Task: estimate the r²SCAN result for K2Cu2CrTe4 in C2/m, monoclinic.
Answer: atomic volume 27 Å3/atom

Q: What does r²SCAN+rVV10 give for H4CrO2I2 in Pmna (at 2.5 GPa)?
A: The atomic volume is 15 Å3/atom.

Q: What does PET-OMat-S (machine-learned potential) give for Mn2Ni3 in R-3m, rhombohedral (biaxially strained by -1.2% in the (10-10) plane)?
A: The atomic volume is 11 Å3/atom.

Task: estimate the r²SCAN result for ZrFePb2O6 in Fm-3m, cubic.
Answer: atomic volume 13 Å3/atom

Q: What does GFN1-xTB (tight binding) give for SnSi2 in Pmna, orthorhombic?
A: The atomic volume is 25 Å3/atom.

Q: What does GGA-PBEsol give for HfZr2Zn3 in I4/mmm (I4/mmm order with 56% unlike pairs)?
A: The atomic volume is 18 Å3/atom.

Q: What does r²SCAN give for Sc2OsNi in P4/mmm, tetragonal?
A: The atomic volume is 16 Å3/atom.

Measurements on Ta (Im-3m) find a volume of 18.06 Å³/atom (diffraction).
Q: What does PET-MAD-S 1.6 (machine-learned potential) give for bcc tantalum?
A: The atomic volume is 18 Å3/atom.

Q: What does HSE give for Al4BAs5 in I-4m2, tetragonal?
A: The atomic volume is 21 Å3/atom.

Q: What does r²SCAN give for FeCo2Ni in I-4m2, tetragonal?
A: The atomic volume is 11 Å3/atom.

Task: estimate the GGA-PBEsol result for VNi in P4/mmm, tetragonal.
Answer: atomic volume 11 Å3/atom

Task: estimate the r²SCAN result for Au4TeO5 in I4mm.
Answer: atomic volume 16 Å3/atom

Task: estimate the GGA-PBEsol result for zirconium disulfide in Pmmn, orthorhombic.
Answer: atomic volume 18 Å3/atom

Task: estimate the OFR2 result for V5Ta3 in P4/mmm, tetragonal.
Answer: atomic volume 15 Å3/atom

Measurements on C3H3N3S3 (P-1) at ambient pressure find a volume of 13.54 Å³/atom (173 K, diffraction).
Task: estimate the rVV10 result for C3H3N3S3 in P-1, triclinic (2 GPa).
Answer: atomic volume 12 Å3/atom

Task: estimate the GGA-PBEsol result for PrAg3Sb2 in P-3m1, trigonal.
Answer: atomic volume 22 Å3/atom